* In2Au4SbBi (F222): DFT (PBEsol) volume 23 Å^3/atom
* C6H2F4 (P21/c): PBEsol+D3(BJ) (remark: doubtful: it includes the strain energy of another functional's geometry) ΔEf -0.6 eV per atom
* Pb2Ge3C (P3m1): HSE06 hybrid DFT theoretical E_gap 0.0 eV
* cadmium(II) oxide (P42/mmc): HSE06 hybrid DFT theoretical E_gap 0.0 eV [experimental value: CdO (Fm-3m): band gap = 0.8 eV]
* Ir3Si4 (C2/m): DFT (PBEsol) mean density of states in a window of roughly ±0.2 eV centred on EF 0.386 states/eV per atom
* silver aluminum disulfide (Pna21), +1.5% uniaxial strain along [001]: HSE06 hybrid DFT d_max from Ag to its first coordination shell 2.606 angstrom, average Poisson strain -0.469 %
* CrRbSe2 (R-3m), spins parallel: SCAN0 theoretical E_gap 2.6 eV
* Zn6S2Te3Se (P1), at 2 GPa: HSE06 hybrid DFT lattice constant a 7.045 angstrom, cell length b 7.062 angstrom, unit cell dimension c 7.062 angstrom, density ρ 5.312 g cm⁻³, average nearest-neighbour interatomic distance 2.418 angstrom, minimum distance from S to its nearest neighbors 2.319 angstrom
* lanthanum orthoarsenate (I41/amd), -3% biaxial strain in the (001) plane, other dimensions held: HSEsol theoretical E_gap 6.2 eV
* ordered MgS0.2Se0.2Te0.6 (R3m): DFT-LDA (remark: doubtful: it includes the strain energy of another functional's geometry) ΔEf -1.0 eV per atom
* In3Cd2ZnTa (C2/m), on the lattice of VZnCd2In3: HSE06 hybrid DFT theoretical E_gap 0.0 eV
* Sr3BaO3 (Imm2), +0.5% biaxial strain in the (001) plane: HSE06 hybrid DFT lattice constant a 8.192 angstrom, cell length b 8.273 angstrom, unit cell dimension c 11.47 angstrom, density ρ 3.831 g cm⁻³, average nearest-neighbour interatomic distance 2.442 angstrom, minimum distance from Sr to its nearest neighbors 2.400 angstrom
* AlHf2O5 (Cmcm): DFT (PBEsol) volume 12 Å^3/atom
* GaVF3 (Pm-3m), +2% biaxial strain in the (001) plane: r²SCAN+rVV10 maximum local spin moment 2.357 μ_B, strain energy Es 6.505 meV atom⁻¹, avg. in-plane stress (+ = tension) 3.619 GPa
* Mg2Ga2Sn3 (P-1), on the lattice of In2Ga2Sn3: HSE06 hybrid DFT mean density of states in a window of roughly ±0.2 eV centred on EF 0.425 states/eV per atom
* silicon(II) sulfide (C2/m): DFT-LDA volume 22 Å^3/atom
* CuCe2O4 (I4/mmm): PBEsol+SOC net magnetization 0.2 Bohr magnetons per atom
* Nb3GaC2 (P63/mmc): PET-OMAD-S (machine-learned potential) second-order elastic constant C44 135.2 GPa, Hill-averaged Poisson ratio 0.263, aggregate compressional wave velocity VP 6.487 km s⁻¹, transverse acoustic velocity vT in polycrystalline form 3.678 km s⁻¹, elastic-constant Debye temperature TD 515.8 K
* Gd2Ba3Se6 (I4/mmm): DFT (PBEsol) ΔEf -1.9 eV per atom
* Al4YLaCa2Si4 (C2/m): r2SCAN meta-GGA ΔEf -0.5 eV per atom
* Ba3OsSb2O6 (P-3m1): SCAN theoretical E_gap 0.0 eV
* Fe7Mn (I4/mmm), +5.4% shear strain between [100] and [001]: DFT (PBEsol) theoretical E_gap 0.0 eV
* Mn2Mo3Pt2Ni3 (P4/mmm), -1% biaxial strain in the (110) plane: MACE-MPA-0 (machine-learned potential) volume 14 Å^3/atom
* Al2AgPd6 (Fmmm), on the lattice of Pd6CuAl2: r2SCAN meta-GGA mean density of states in a window of roughly ±0.2 eV centred on EF 0.316 states/eV per atom, modulus of rigidity (Hill average) 58.83 GPa, aggregate Young's modulus Y (VRH) 161.5 GPa, Hill-averaged Poisson ratio 0.372, aggregate compressional wave velocity VP 5.256 km s⁻¹, transverse acoustic velocity vT in polycrystalline form 2.371 km s⁻¹
* AlCuNi (Imma), at 4.5 GPa: HISS mean density of states in a window of roughly ±0.2 eV centred on EF 0.338 states/eV per atom
* MoVTi2S8 (Pmm2): r²SCAN+rVV10 ΔEf -1.2 eV per atom
* AlGa5P2Sb4 (C2), -0.8% biaxial strain in the (001) plane: PET-MAD-S 1.6 (machine-learned potential) volume 26 Å^3/atom
* Cu2Co3Ti2 (R3m): EAM (force field) lowest optical-branch frequency at the BZ center (negative for an imaginary mode) 50.55 cm-1
* Ir2RhSc3Ge3 (Amm2): r2SCAN meta-GGA volume 16 Å^3/atom
* half-Heusler SnPtTi: DFT (PBEsol) modulus of rigidity (Hill average) 60.74 GPa, aggregate Young's modulus Y (VRH) 160.8 GPa, second-order elastic constant C11 217.1 GPa, second-order elastic constant C12 118.9 GPa, second-order elastic constant C44 70.04 GPa
* AlCu (R-3m): RPA@r²SCAN ΔEf -0.1 eV per atom [experimental value: AlCu (η2, C2/m): formation enthalpy = -39.9 kJ/mol]
* spinel magnesium indium selenide: HSE03 theoretical E_gap 1.7 eV